DFT results

- Cs2NiI6 (No. 225): r2SCAN+rVV10 volume per atom 38.6 Å^3/atom
- BaAg2GeSe4 (No. 23): r2SCAN+rVV10 net magnetic moment μ 0.00 μ_B/atom
- KMn2CuAs2 (I41md), transition: Néel: r2SCAN fit to orders, Monte Carlo Néel point from a spin-model fit to magnetic orders 519 K
- Fe2O3 (Cm): PBE+U formation energy from the elements -1.60 eV per atom [experiment: Fe2O3 (R-3c): formation enthalpy = -824.2 kJ/mol, or -1.708 eV/atom]
- Cu2GaSe2I (No. 119): HSE06 computed band gap Eg 1.11 eV
- KMn4O8 (No. 12): HSE06 volume per atom 14.5 Å^3/atom
- V4FeOsSi2 (No. 6): r2SCAN maximum on-site magnetic moment 2.00 μB, net magnetization 0.00 T, absolute DOS spin polarization at EF 0.0 %, energy change from FM to the most stable non-FM ordering -33 meV per magnetic atom
- LaRu3Si2 (No. 191): PBEsol volume per atom 16.3 Å^3/atom [experiment: LaRu3Si2 (P63/m): volume = 16.55 Å³/atom (diffraction)]
- Ba2CuPdO4 (Amm2): r2SCAN maximum on-site magnetic moment 0.49 μB, net magnetization 0.00 T, energy change from FM to the most stable non-FM ordering -82 meV per magnetic atom
- Mn2FeReO6 (No. 1): r2SCAN+U ρ 6.65 g/cc, decomposition energy (negative if stable) 60 meV atom⁻¹
- K2OsO4 (potassium osmate) (No. 139): r2SCAN ρ 5.53 g/cc, decomposition energy (negative if stable) 62 meV atom⁻¹, crystal binding energy relative to isolated atoms 4.54 eV per atom, density of states at the Fermi energy 0.32 per eV per atom
- Ca2CrWO6 (P21/c): r2SCAN ρ 6.07 g/cc, decomposition energy (negative if stable) 30 meV atom⁻¹, crystal binding energy relative to isolated atoms 6.07 eV per atom, density of states at the Fermi energy 0.22 per eV per atom
- La3SiCl2 (No. 71), NM calculation: r2SCAN bulk modulus K 55 GPa
- CoBeB (No. 62): r2SCAN volume per atom 7.4 Å^3/atom
- LiYCdAs2 (No. 156): HSE06 volume per atom 22.1 Å^3/atom
- RbNa5Se3 (No. 164): r2SCAN volume per atom 28.7 Å^3/atom